Computed values

Formula  Symmetry  Functional  Volume [Å³/atom]  expt.
C$_4$H$_4$N$_6$O$_4$  No. 14  r2SCAN+rVV10  9.6  volume 10.19 Å³/atom (294 K, diffraction)
IrY$_3$O  No. 63  DFT (r2SCAN)  20.3  -
Ca2BiZnO5  Cmc21  DFT (r2SCAN)  13.8  -
PtK$_2$Te$_2$  No. 71  r2SCAN+rVV10  33.6  -
Ti3Mn4P4  Immm  DFT (r2SCAN)  13.1  -
Cd$_3$Zr$_5$  No. 123  DFT (r2SCAN)  22.1  -
ZrTi2Ni4As4  Pm  DFT (r2SCAN)  15.0  -
In$_2$Cu$_3$Pd$_3$  No. 47  DFT (r2SCAN)  14.9  -
Hf$_4$S  No. 13  DFT (r2SCAN)  21.1  -
rhombohedral Ra₂AsBr  R3̄m  r2SCAN+rVV10  41.6  -
PdNi$_3$TiZrHfAs$_4$  No. 6  DFT (r2SCAN)  15.9  -
Sn$_3$Ag$_3$Ca  No. 148  DFT (r2SCAN)  23.6  -
Y2MgAl3  P63/mmc  DFT (r2SCAN)  21.3  -
Sn$_8$Co  No. 189  DFT (r2SCAN)  25.2  -
Hf2Ga3Al  Cmmm  DFT (r2SCAN)  17.2  -
CuNi$_5$  No. 123  DFT (r2SCAN)  10.7  -
Nb3Ru4Zn  I4/mmm  DFT (r2SCAN)  15.1  -
Sn$_2$In$_3$Ni$_5$  No. 63  DFT (r2SCAN)  15.9  -
CsVO$_8$N$_2$  No. 19  DFT (r2SCAN)  16.4  -
C3H4AgN3  Pna21  r2SCAN+rVV10  9.8  volume 10.56 Å³/atom (293 K, diffraction)
ZnHg$_2$Cl$_6$  No. 15  r2SCAN+rVV10  26.4  -
Al$_2$AgMg$_3$Y$_3$  No. 189  DFT (r2SCAN)  23.6  -
copper(III) oxide (Cu$_2$O$_3$)  No. 206  DFT (r2SCAN)  9.8  -
Ni$_7$GeSb$_2$P$_2$  No. 139  DFT (r2SCAN)  14.4  -
orthorhombic Y₂MnSi  Amm2  DFT (r2SCAN)  23.5  -
VICl  C2/m  r2SCAN+U+rVV10  28.3  -
MnRb$_2$Po$_2$S$_6$  No. 193  r2SCAN+rVV10  28.2  -
Np$_3$CeK$_3$S$_8$  No. 166  r2SCAN+rVV10  28.4  -
Sc2Zr3Zn2  R3m  DFT (r2SCAN)  20.7  -
Fe$_5$K$_3$F$_{15}$  No. 55  r2SCAN+U  14.0  Fe5K3F15 (Pba2): volume 13.96 Å³/atom (diffraction)
CaGaF5  P212121  DFT (r2SCAN)  12.7  -
rubidium tetrafluoroferrate(III) (RbFeF$_4$)  No. 59  r2SCAN+U  15.3  RbFeF4 (Pbcm): volume 15.30 Å³/atom (diffraction)